When NbRh2Zn (#225) is calculated with PET-OMAD-S (machine-learned potential), the V/N is 14 Å^3/atom.
We ran HSE06 on CaAuSi (P-6m2) and found that its V/N is 21 Å^3/atom.
We ran PET-OMAD-S (machine-learned potential) on SnGe (Cmc21) and found that its V/N is 27 Å^3/atom.
We ran PBEsol on ScBi2SbS6 (#1) (uniaxial [001] strain of +2.4%) and found that its V/N is 26 Å^3/atom.
We ran SevenNet-0 (machine-learned potential) on Nb2TaV3 (#166) and found that its bulk modulus K is 193 GPa.
We ran BLYP on SrCaBr2 (R-3m) (+3% uniaxial strain along [1-100], other dimensions held) (remark: without LO-TO splitting) and found that its highest phonon wavenumber at q = 0 (without LO–TO splitting) is 166 cm-1.
When Zn3N2 (#164) is calculated with r2SCAN, the ρ_calc is 6.834 g/cm³, the average distance from each atom to its closest neighbor is 2.081 angstrom, the lattice constant a is 3.334 angstrom, the c-axis lattice parameter is 5.659 angstrom and the average first-shell bond length around the Zn site is 2.180 angstrom. Measurements on Zn3N2 (cubic D5_3 type, Ia-3) find a density of 6.22 g/cm³.
When zinc-blende CuO (uniaxial [110] strain of +1.2%) is calculated with HSE06, the V/N is 11 Å^3/atom. Experiment gives unstrained CuO (C2/c) a volume of 10.11 Å³/atom (diffraction).
We ran PET-OMAD-S (machine-learned potential) on La2CdSi2 (#71) and found that its GH is 36.28 GPa, its Young's modulus (Voigt–Reuss–Hill average) is 92.26 GPa, its polycrystalline Poisson's ratio ν (Hill average) is 0.272, its isotropic aggregate VP is 4.294 km s⁻¹, its transverse sound velocity vt of the polycrystalline aggregate is 2.405 km s⁻¹ and its elastic-constant Debye temperature TD is 277.7 K.
We ran PBEsol on GeAl2ZrO6 (P-3m1) and found that its formation enthalpy is -2.5 eV per atom.
When Y2SiMoO8 (I-4) is calculated with PBEsol (remark: doubtful: the cell is unstable against strain in DFT), the C11 is 239.8 GPa, the C12 is 174.0 GPa, the C13 is 99.17 GPa, the C33 is 240.4 GPa and the C44 is 14.85 GPa.
When CdHgC4N4S4 (I-4) is calculated with r2SCAN, the V/N is 20 Å^3/atom.
We ran PBEsol on Li2CdSiSeTe3 (#8) and found that its calculated bandgap is 1.1 eV.
We ran MACE-MPA-0 (machine-learned potential) on ordered Mg0.5Zn0.5O (#166) (uniaxial [0001] strain of +0.8%) and found that its V/N is 10 Å^3/atom.
When Ag2SrSnCl6 (#146) is calculated with PBE0, the calculated Eg^dir is 5.253 eV, the GH is 6.12 GPa, the Young's modulus (Voigt–Reuss–Hill average) is 16.92 GPa, the C11 is 34.70 GPa, the C12 is 22.85 GPa and the C13 is 19.36 GPa.
We ran HSE06 on Ba4N2HCl (#166) (fixed Sr4N2HCl cell) and found that its lowest zone-center optical phonon frequency (negative if imaginary) is 39.89 cm-1.
We ran HSE06 on B2 YIr (Pm-3m) and found that its V/N is 20 Å^3/atom. In experiments on it, the volume is 19.65 Å³/atom (diffraction).
When Mg2Mn2S3Se (R3m) is calculated with PBEsol (remark: not the ground state), the lowest zone-center optical phonon frequency (negative if imaginary) is 36.93 cm-1.
When Sc4Co (#87) is calculated with r2SCAN, the lattice constant a is 8.052 angstrom, the c-axis lattice parameter is 3.223 angstrom, the ρ_calc is 3.795 g/cm³, the average distance from each atom to its closest neighbor is 2.693 angstrom, the minimum first-shell distance around Co is 2.693 angstrom and the d_max from Co to its first coordination shell is 2.693 angstrom.
We ran HSE06 on B3 ZnO (+1.12% shear deformation between [001] and [110]) and found that its calculated bandgap is 2.2 eV. As measured, unstrained ZnO (zinc blende, F-43m) has a band gap of 3.27 eV.
When Ge2MnSe4 (#166) (P = 1 GPa) is calculated with HSE06, the calculated bandgap is 0.0 eV.
We ran r2SCAN on Cs2SnCl4Br2 (#12) and found that its average distance from the Sn site to its 6 nearest neighbors is 2.514 angstrom.
When CsKPtH2 (R3m) is calculated with SevenNet-l3i5 (machine-learned potential), the V/N is 30 Å^3/atom.
We ran r2SCAN+rVV10 on SnTi2S6 (C2/m) and found that its electron band mass is 0.71 m₀.